DFT results

crystal, symmetry, system, theory, remark, result, experiment
triclinic C₈H₆N₂O₂Te₄, No. 2, -1.5% biaxial strain in the (010) plane, r2SCAN+D3(BJ), -, "density of states within about 0.4 eV of the Fermi level 0.086 states/eV per atom; energy relative to the unstrained cell 0.877 meV/atom; mean in-plane stress, positive in tension -0.637 GPa", -
orthorhombic NbAu, No. 62, -, OFR2, -, density of states within about 0.4 eV of the Fermi level 0.808 states/eV per atom, -
cubic HfFeRhIn, No. 216, -, LDA, -, density of states within about 0.4 eV of the Fermi level 0.526 states/eV per atom, -
trigonal ReSn₃S₂Se₆, No. 156, -, vdW-DF-cx, "doubtful: the average over energy may be far from the value at the Fermi level itself, and can even change the other way", density of states within about 0.4 eV of the Fermi level 0.310 states/eV per atom, -
W2O5, C2/c, -, r²SCAN, -, density of states within about 0.4 eV of the Fermi level 0.360 states/eV per atom, -
monoclinic Cd₄Sn₂S₃Se₃, No. 8, -, GGA-PBEsol, -, density of states within about 0.4 eV of the Fermi level 0.145 states/eV per atom; shear modulus (Hill average) 29.13 GPa; Young's modulus (Hill average) 76.39 GPa; Poisson's ratio (Hill average) 0.311; longitudinal speed of sound in a polycrystal 4.091 km/s; transverse speed of sound in a polycrystal 2.142 km/s, -
orthorhombic Mg₂CdSnSe₄, No. 47, -, GGA-PBEsol, -, density of states within about 0.4 eV of the Fermi level 0.096 states/eV per atom; energy relative to the Pmm2 order 5.208 meV/atom, -
Nb2Cu3Ir, P63/mmc, -, vdW-DF2, -, density of states within about 0.4 eV of the Fermi level 0.897 states/eV per atom, -
ZrTaTi2V2Ru2, P-4m2, -, optB88-vdW, -, density of states within about 0.4 eV of the Fermi level 1.127 states/eV per atom; largest spin moment on one atom 1.222 μB, -
orthorhombic Ti₄MoGeSi₂, No. 63, -, HSE06, -, density of states within about 0.4 eV of the Fermi level 0.504 states/eV per atom, -
orthorhombic ZrBi₂, No. 62, -, r²SCAN, -, density of states within about 0.4 eV of the Fermi level 0.325 states/eV per atom, -
W2Zr2Se3Te5, P3m1, -, rVV10, -, density of states within about 0.4 eV of the Fermi level 0.432 states/eV per atom, -
TaV3Cu2, P1, -, r²SCAN, -, density of states within about 0.4 eV of the Fermi level 0.851 states/eV per atom; energy relative to the Amm2 order 19.87 meV/atom, -
tetragonal Ir₈Li₃MgGe₄, No. 139, -, LDA, -, density of states within about 0.4 eV of the Fermi level 0.241 states/eV per atom, -
tetragonal RuPtAl₂, No. 123, P4/mmm order with 67% unlike pairs, r²SCAN, -, density of states within about 0.4 eV of the Fermi level 0.170 states/eV per atom, -
tetragonal tricobalt boride, No. 121, -, GGA-PBEsol, -, density of states within about 0.4 eV of the Fermi level 1.081 states/eV per atom; spin polarisation near the Fermi level -48.36 %; largest spin moment on one atom 1.302 μB, "Co3B (Pnma): ordered moment = 1.116 μB (for Co, saturation magnetization)"